Simulation summary

r²SCAN+SOC gives Hg substituting for Al (next to 5 Al and 6 Cu) in η2-AlCu (C2/m) (1 in 15) (remark: doubtful: it includes the strain energy of another functional's geometry) a ΔE_sub of 0.76 eV.

DFT-PBEsol gives a (100)-oriented surface of N3 Ti4 (I4/mmm) (4.2 Å film) a surface formation energy of 1.72 J/m².

DFT-r2SCAN predicts that Al1 Cu4 Y5 (P4/mmm) has a calculated VBM–CBM gap of 0.00 eV.

PBEsol+U gives Cu1 F6 Pb1 (P-1) a maximum atom-resolved spin moment of 0.794 Bohr magnetons.

WC gives Ca2 Fe2 Ge2 N1 (C2/m) an electronic density of states near the Fermi level (within about 0.2 eV) of 0.466 states/eV per atom.

DFT-r2SCAN gives a (110)-oriented surface of Au1 La3 S6 (P-1) (3.6 Å film) a surface formation energy of 0.55 J/m².

DFT-r2SCAN gives a (10-11) surface slab of Al1 P3 (about 10 Å thick, with Ga for the outermost Al) a CBM depth below vacuum of 4.50 eV.

DFT-HSE06 predicts that a neutral S vacancy in Ba4 Bi2 S1 (C2/m) (28-atom cell) (remark: doubtful: the moment doesn't fit the electron count, so bands are partly filled on this k-mesh) has a calculated energy of the lowest unoccupied state relative to the highest occupied state of 0.000 eV, a net spin magnetic moment per cell of 1 Bohr magnetons and a maximum atom-resolved spin moment of 0.014 Bohr magnetons.

DFT-r2SCAN predicts that the (110) surface of Mn3Au4 (I4/mmm) (4.7 Å film) (remark: not the ground state) has an electronic density of states near the Fermi level (within about 0.2 eV) of 0.439 states/eV per atom, a spin polarization ratio near the Fermi energy of -27.58 % and a maximum atom-resolved spin moment of 4.499 Bohr magnetons.

r²SCAN+SOC gives distorted perovskite calcium hafnium sulfide a calculated largest energy gap near the Fermi level of 1.772 eV and a calculated energy of the lowest unoccupied state relative to the highest occupied state of 1.772 eV.

MACE-MPA-0 (machine-learned potential) predicts that B19′ NiTi (remark: doubtful) has an atomic volume of 13.8 Å3/atom. As measured, it has a volume of 13.70 Å³/atom (diffraction).

DFT-r2SCAN gives a (11-20)-oriented surface of N1 Ta1 W1 (P3m1) (6.1 Å film) a work function Φ of 3.64 eV.

DFT-HSE06 gives Ga substituting for B in Ta2CrB2 (P4/mbm) (1 in 12) a ΔE_sub of 3.19 eV.

DFT-PBEsol gives Cd substituting for In in As4 Ba3 In2 (C2/m) (1 in 6) a calculated energy of the lowest unoccupied state relative to the highest occupied state of 0.000 eV.

DFT-HSE06 gives Te substituting for Br (next to 2 Ca) in Br4 Ca1 Rb2 (C2/m) (1 in 20) a ΔE_sub of 2.85 eV.

DFT-PBEsol gives a (110)-oriented surface of In1 Pt1 Zn1 Zr1 (F-43m) (4.6 Å film) a surface formation energy of 1.26 J/m².

DFT-HSE06 predicts that the (010) surface of PdIn2 (Fddd) (4.9 Å film) has a work function Φ of 4.15 eV.

r²SCAN+D3(BJ) predicts that Te substituting for S (next to 2 Sn and 1 Zr) in S8 Sn2 Ti1 Zr1 (P2/m) (1 in 16) has a cell length a of 6.377 Å, a b of 3.623 Å, a c-axis length of 11.91 Å, an average nearest-neighbor distance at the 3-coordinate dopant site of 2.875 Å and a lattice volume change on a per-atom basis of 3.384 %.

r²SCAN+D4 predicts that neutral C at an interstitial site in Ag16 Ca6 N1 (Im-3m) (46-atom cell, from the pure elements) has an energy of formation of 0.90 eV.

PBEsol+D3(BJ)+SOC gives Ga1 Pd2 Sc2 (Immm) an electronic density of states near the Fermi level (within about 0.2 eV) of 0.677 states/eV per atom.

DFT-HSE06 predicts that a (001)-oriented surface of Ga2 Ge4 La3 (C2/m) (8.5 Å film) has an electronic density of states near the Fermi level (within about 0.2 eV) of 0.369 states/eV per atom.

r²SCAN+SOC predicts that a (110)-oriented surface of La1 Pd1 Ru1 Y1 (F-43m) (9.9 Å film) has a surface formation energy of 1.04 J/m².

DFT-PBEsol gives a (010)-oriented surface of Cu1 Ga2 Pd3 (Ibam) (6.6 Å film) a work function Φ of 4.83 eV.

mTASK predicts that a neutral Rh vacancy in Cd1 O4 Rh2 (Fd-3m) (28-atom cell) has a net spin magnetic moment per cell of 1 Bohr magnetons and a maximum atom-resolved spin moment of 0.363 Bohr magnetons.